Computed values

- HfPtSi in F-43m, No. 216, on the lattice of HfNiSi: DFT (LDA) calculated minimum direct band gap 2.207 eV
- RbBiS2 in R-3m: DFT-PBEsol calculated minimum direct band gap 1.680 eV
- ordered In0.5Ga0.5N in R3m, No. 160, +1% uniaxial strain along [0001], other dimensions held: hybrid DFT (HSE06) calculated minimum direct band gap 1.230 eV; vs measured: In0.5Ga0.5N (alloy, wurtzite, P63mc): band gap 1.75 eV (film, 295 K, optical absorption)
- NaN3 in R-3m, -0.8% biaxial strain in the (0001) plane: HSE06@PBE calculated minimum direct band gap 5.733 eV
- ordered Sc0.5Ga0.5N in R-3m, No. 166, +2% biaxial strain in the (0001) plane: DFT (LDA) calculated minimum direct band gap 2.622 eV
- hexagonal ZnS, started as wurtzite: GW (G₀W₀@PBE) calculated minimum direct band gap 3.439 eV; vs measured: band gap 3.91 eV (2H, 2 K, gap at Gamma)
- hexagonal LiI, +1.5% shear strain between [11-20] and [0001]: PBE+SOC calculated minimum direct band gap 4.159 eV; vs measured: LiI (P63mc): optical gap 6.12 eV (film, exciton spectrum)
- Sc2GaN3 in P-3m1, No. 164: GW (G₀W₀@PBE) calculated minimum direct band gap 3.022 eV
- fluorite-type BaCl2, at 6 GPa: hybrid DFT (HSE06) calculated minimum direct band gap 6.977 eV
- antifluorite Li2Se in Fm-3m, +1.5% biaxial strain in the (001) plane, other dimensions held: HSE06@PBE calculated minimum direct band gap 4.246 eV
- ordered AlAs0.5Sb0.5 in P-4m2, No. 115: SCAN calculated minimum direct band gap 0.991 eV
- zinc-blende AlP, at 1.5 GPa: hybrid DFT (HSE06) calculated minimum direct band gap 4.369 eV; vs measured: AlP (F-43m) at ambient pressure: smallest direct gap 3.62 eV
- Mg2SiO4 in Fd-3m, +2.4% uniaxial strain along [001], other dimensions held: HSE06@PBE calculated minimum direct band gap 6.647 eV; vs measured: unstrained Mg2SiO4 (forsterite, olivine, Pnma): band gap 8.8 eV (approximate)
- ordered Ga0.5Al0.5N in P3m1, No. 156: GW (G₀W₀@PBE) calculated minimum direct band gap 4.284 eV
- 2H-AgInO2 in P6_3/mmc, No. 194: GLLB-SC calculated minimum direct band gap 2.078 eV; vs measured: AgInO2 (3-layer polytype, R-3m): smallest direct gap 3.0 eV (powder, diffuse reflectance)
- cuprite (Cu2O): rSCAN calculated minimum direct band gap 0.763 eV; vs measured: band gap 2.0 eV (0 K)
- zinc-blende AlAs in F-43m, at 2 GPa: HSE06@PBE calculated minimum direct band gap 3.004 eV; vs measured: AlAs (cubic, F-43m) at ambient pressure: smallest direct gap 2.95 eV
- YAlN2 in P3m1, No. 156, -1.5% biaxial strain in the (0001) plane: HSE06@PBE calculated minimum direct band gap 3.882 eV
- BN in P-6m2, -2% biaxial strain in the (0001) plane: HSE06@PBE calculated minimum direct band gap 6.007 eV; vs measured: BN (hexagonal (layered), P63/mmc): smallest direct gap 6.42 eV (film, 300 K, photocurrent excitation spectroscopy)
- ZnO in F-43m, at 12 GPa: HSE06@PBE calculated minimum direct band gap 2.631 eV; vs measured: ZnO (zinc blende, F-43m) at ambient pressure: band gap 3.27 eV
- zinc-blende BeSe in F-43m: DFT-PBE calculated minimum direct band gap 4.227 eV; vs measured: smallest direct gap 5.5 eV (zincblende, direct gap at zone centre)
- zinc-blende InP in F-43m, -1.5% uniaxial strain along [001]: hybrid DFT (HSE06) calculated minimum direct band gap 1.447 eV; vs measured: unstrained InP (zincblende, F-43m): band gap 1.42 eV (direct)
- Na2Te in Fm-3m, No. 225, at 6 GPa: GW (G₀W₀@LDA) calculated minimum direct band gap 4.013 eV
- rhombohedral GeTe: B3LYP calculated minimum direct band gap 1.239 eV
- InAl2P3 in I-4m2, No. 119: RPBE calculated minimum direct band gap 1.887 eV
- rock-salt NaF in Fm-3m, No. 225, at 3 GPa: GW (G₀W₀@PBEsol) calculated minimum direct band gap 10.99 eV; vs measured: NaF (Fm-3m) at ambient pressure: band gap 11.5 eV
- Cs2AgSbCl6 double perovskite in Fm-3m, No. 225, at 6 GPa: MS2 calculated minimum direct band gap 2.410 eV
- Si: DFT (r2SCAN) calculated minimum direct band gap 2.756 eV; vs measured: smallest direct gap 3.4 eV (diamond, approximate)
- delta-HAlO2 in Pmn2_1, No. 31, +3% biaxial strain in the (001) plane, other dimensions held: GW (G₀W₀@PBE) calculated minimum direct band gap 7.989 eV
- antifluorite Li2Te in Fm-3m, No. 225: GW (G₀W₀@LDA) calculated minimum direct band gap 4.534 eV
- luzonite Ga0.75Al0.25As: DFT (LDA) calculated minimum direct band gap 0.790 eV; vs measured: Ga0.75Al0.25As (alloy, F-43m): band gap 1.81 eV (film, 300 K, direct, reflectivity)
- ordered Mg0.5Hg0.5S in P-4m2, No. 115, +2% biaxial strain in the (001) plane: DFT (r2SCAN) calculated minimum direct band gap 1.505 eV